Compound	Space group	Case	Method	Remark	Result	experimental value
hexagonal AlWTiC	P6̄m2, no. 187	-	DFT-PBEsol	-	lowest q = 0 optical phonon frequency ν_opt (minus sign if imaginary) 68.28 1/cm; ab-plane electron-phonon resistivity at 300 K 33.87 uOhm cm; ρ_ph(300 K) along c 67.93 uOhm cm; electronic mean free path ℓ at 300 K 3.686 nm	-
NaIn	Fd-3m	-	DFT-PBEsol	-	density of states within about 0.2 eV of the Fermi energy 0.237 states/eV per atom; average band velocity magnitude at E_F 7.510 10⁵ m/s; Drude ħω_p (rms average over x, y and z) 3.684 eV; direction-averaged resistivity scaling figure of merit (ρ_0λ) 29.20 10⁻¹⁶ Ω m²	-
anti-La2O3-type Mg₃Sb₂	-	-1.5% axial strain in the [112̄0] direction	WC	doubtful: the gap is so narrow that the bands may be crossed or inverted	calculated direct gap E_g,dir 1.157 eV	-
rhombohedral lithium nitrate	R3̄c, no. 167	-	DFT-PBE	-	ΔH_f -1.0 eV/atom	formation enthalpy = -482.9 kJ/mol (298.15 K, National Bureau of Standards evaluation of thermochemical measurements)
CsCl-type CuPd	-	biaxially strained by -2.4% in the (001) plane	DFT-PBEsol	doubtful	density of states within about 0.2 eV of the Fermi energy 0.736 states/eV per atom	-
rhombohedral strontium nitride hydride	R3̄m, no. 166	-	PBEsol on HSE06 bands with spin–orbit coupling	-	isotropically averaged electron mobility μ_e at 300 K 64.07 cm²/(V s); basal-plane component of the electron mobility tensor at 300 K 66.41 cm²/(V s); electron mobility parallel to c at 300 K 59.38 cm²/(V s)	-
bcc tantalum metal	-	-	PET-OMAD-S (machine-learned potential)	-	bulk modulus B 177 GPa	bulk modulus = 194 GPa (isothermal, pressure derivative fixed from ultrasonics, diamond anvil cell XRD)
Al	Fm-3m	-	DFT-r2SCAN	-	e-ph coupling constant 0.373; electronic mean free path ℓ at 300 K 27.24 nm	electron–phonon coupling constant = 0.42 (inversion of superconducting tunnelling spectra)
β-magnesium arsenide	P3̄m1, no. 164	-	DFT-PBE	-	modulus of rigidity (Hill average) 22.83 GPa; isotropic Young's modulus in the Voigt–Reuss–Hill (VRH) scheme 59.95 GPa; C11 96.82 GPa; C12 45.85 GPa; C13 27.04 GPa	-
antifluorite lithium sulphide	Fm3̄m, no. 225	biaxially strained by -1.5% in the (110) plane	DFT (LDA)	-	calculated direct gap E_g,dir 4.258 eV	-
hydrophilite (calcium chloride)	-	-	DFT-PBE	-	V/N 29 Å3/atom	volume = 28.09 Å³/atom (diffraction)
cubic rubidium sulphide	-	ε_biax = +2.4% in the (110) plane, all other strains zero	DFT-PBEsol	-	calculated bandgap 1.9 eV	-
trigonal AlBPSb	P3m1, no. 156	-	RPBE	-	V/N 20 Å3/atom	-
trigonal barium antimonate	P3̄1m, no. 162	-	DFT-PBEsol	-	electron effective mass 0.43 m_0	-
hexagonal ZnMgO₂	P6̄m2, no. 187	+1% axial strain in the [11̄00] direction	DFT-PBEsol	-	cell length a 3.492 Å; cell length c 4.273 Å; ρ 4.513 g cm⁻³; mean nearest-neighbor separation 2.008 Å; shortest bond length from Zn to its first coordination sphere 2.008 Å; longest Zn–neighbour distance in the first coordination sphere 2.137 Å	-
tetragonal NbHfC₂	P4/mmm, no. 123	-	DFT-PBEsol	-	C13 106.0 GPa; C33 662.1 GPa; C44 183.1 GPa; Drude ħω_p (rms average over x, y and z) 6.135 eV; bare in-plane plasma frequency ω_p,ab 5.924 eV; ω_p ∥ c 6.536 eV	-